PBE predicts that AlInS₃ (112̄0) (No. 161) (9.5 Å film) has a mean distance to the nearest neighbour of 2.347 Å, a distance between the film's outermost nuclei of 9.613 Å and a shortest distance between two atoms of 2.270 Å.

PBEsol predicts that the (110) surface of TiNbRu2 (P4/mmm) (4.3 Å film) has a mean distance to the nearest neighbour of 2.545 Å, a distance between the film's outermost nuclei of 2.221 Å and a shortest distance between two atoms of 2.538 Å.

PBEsol gives the (100) surface plane of neighborite (MgNaF₃) (8.2 Å film) a mean distance to the nearest neighbour of 2.007 Å, a distance between the film's outermost nuclei of 7.297 Å and a shortest distance between two atoms of 1.887 Å.

PBE gives SiGe₅C₄ (No. 8) a mean distance from Si to its nearest neighbour of 2.376 Å and a mean distance from Ge to its nearest neighbour of 2.050 Å.

PBEsol gives MoRe₂O₉ (No. 65) (remark: doubtful) a density of states within about 0.4 eV of the Fermi level of 0.302 states/eV per atom.

PBEsol predicts that MgZn3Sn2Si2O12 (R3) has a density of 5.759 g/cm³, a mean distance to the nearest neighbour of 1.878 Å, a lattice constant a of 5.074 Å, a lattice constant c of 27.39 Å, a mean distance from Zn to its 3 nearest neighbours of 1.996 Å and a mean distance from Mg to its 3 nearest neighbours of 2.057 Å.

r2SCAN gives SnGe₄SeTe₄ (112̄0) (No. 160) (8.4 Å film) an electron affinity of 4.06 eV.

PBEsol gives ScGa₂InO₆ (No. 8) a lattice constant a of 12.14 Å, a lattice constant b of 3.135 Å, a lattice constant c of 6.344 Å, a density of 5.655 g/cm³, a mean distance to the nearest neighbour of 1.938 Å and a mean distance from Sc to its 6 nearest neighbours of 2.127 Å.

revPBE predicts that TiHfPb₂O₆ (No. 99) has a theoretical widest gap near the Fermi level of 2.506 eV and a theoretical gap between filled and empty levels of 2.506 eV.

PBEsol predicts that a (111) film of ScIn3 (about 13 Å thick, with Al for the outermost In) has a mean distance to the nearest neighbour of 3.048 Å, a height between the outermost atoms of 10.21 Å and a distance from a replaced site to the nearest atom of the rest of the film of 3.054 Å.

PBE predicts that Sb₄Se₃Te₃ (010) (No. 12) (6.2 Å film) has a surface energy of 0.33 J/m².

r2SCAN predicts that a Ge_Ga center (site 2 of 3) in GaInN₂ (No. 8) (1 in 9) has a lattice constant a of 12.51 Å, a lattice constant b of 3.350 Å, a lattice constant c of 7.960 Å, a mean distance from the doped site to its 4 nearest neighbours of 1.918 Å and a change in volume per atom of 0.563 %.

Stillinger-Weber (force field) gives zinc-blende CdS (F-43m) a volume of 24.8 Å³ per atom. In experiments on CdS (F-43m), the volume is 24.81 Å³/atom (diffraction).

PBEsol gives TaW2 (Fmmm) a density of states within about 0.2 eV of the Fermi level of 0.441 states/eV per atom and a mean Fermi velocity of 7.967 10⁵ m/s.

PBE+D3(BJ) predicts that GeSiCSn (112̄0) (No. 156) (3.7 Å film) (remark: doubtful: it includes the strain energy of another functional's geometry) has a surface energy of 1.02 J/m².

PBEsol predicts that Co₂Fe (001) (No. 139) (21.3 Å film) has a net moment of 1.95 μB per atom.

r2SCAN predicts that CuCoSi₂ (No. 26) has a density of states within about 0.4 eV of the Fermi level of 0.293 states/eV per atom.

PBE+D3(BJ) predicts that a neutral O vacancy (3-fold site) in alpha-V2O5 (Pmmn) (28-atom cell) (remark: doubtful: the moment doesn't fit the electron count, so bands are partly filled on this k-mesh) has a net spin moment of the cell of 1.876 μB and a largest spin moment on one atom of 0.536 μB.

PBE predicts that GeSiO₄ (No. 20) has a lattice constant a of 7.181 Å, a lattice constant b of 7.190 Å and a lattice constant c of 7.114 Å.

PBEsol gives AuAg (No. 123) a density of states within about 0.4 eV of the Fermi level of 0.262 states/eV per atom, a shear modulus (Hill average) of 34.97 GPa, a Young's modulus (Hill average) of 97.22 GPa, a highest zone-centre vibration of the computed cell of 169.6 cm⁻¹, an energy of mixing from Ag and Au in the Fm-3m structure of -62.06 meV/atom and a Poisson's ratio (Hill average) of 0.390.

PBE0@PBE gives w-AlN (101̄0) (10.8 Å film) an ionization potential of 6.97 eV. Measurements on AlN (P63mc) find an ionisation energy of 9.5 eV (air-exposed epitaxial film, unchanged after sputter and anneal, synchrotron ARUPS).

PET-OMat-S (machine-learned potential) predicts that a P_Si center (site 2 of 5) in GeSi₅ (No. 51) (1 in 40) has a substitution energy of 0.14 eV.

PBE+D3(BJ) gives a Br_S center (site 3 of 3) in MoTaS₃Te (No. 156) (1 in 12) a density of states within about 0.4 eV of the Fermi level of 0.294 states/eV per atom.

PBE gives Ga₂Sc₂InYN₆ (No. 5) a lattice constant a of 5.628 Å, a lattice constant b of 9.605 Å, a lattice constant c of 5.624 Å, a density of 6.041 g/cm³, a mean distance to the nearest neighbour of 2.186 Å and a mean distance from Ga to its 6 nearest neighbours of 2.235 Å.

PBE predicts that a V_Cl× center in CdKCl₃ (No. 221) (40-atom cell, from the pure elements) (remark: doubtful) has a defect formation energy of 2.13 eV.

PBEsol gives the (11-20) surface of CoFe (R-3m) (8.7 Å film) a spin polarisation near the Fermi level of -63.92 % and a largest spin moment on one atom of 2.898 μB.

PBEsol gives ZrHfN₂O (No. 8) (remark: doubtful) an energy of formation of -2.26 eV per atom.

PBE gives GeHfN2O (Cm) a volume of 15.9 Å³ per atom.

LDA gives the (001) surface of rutile WO2 (P42/mnm) (5.3 Å film) a work function of 4.15 eV. Measurements on WO2 (P21/c) find a work function of 4.95 eV.

PBEsol gives Ni₃Pd₃Ge₂Si (No. 6) a volume of 13.1 Å³ per atom.

PBE gives hcp Pd (0001) (4.6 Å film) a density of states within about 0.2 eV of the Fermi level of 2.388 states/eV per atom.

PET-OMat-S (machine-learned potential) gives NiRuGe₂ (No. 31) a lowest optical phonon at the zone centre (negative if imaginary) of 95.78 cm⁻¹.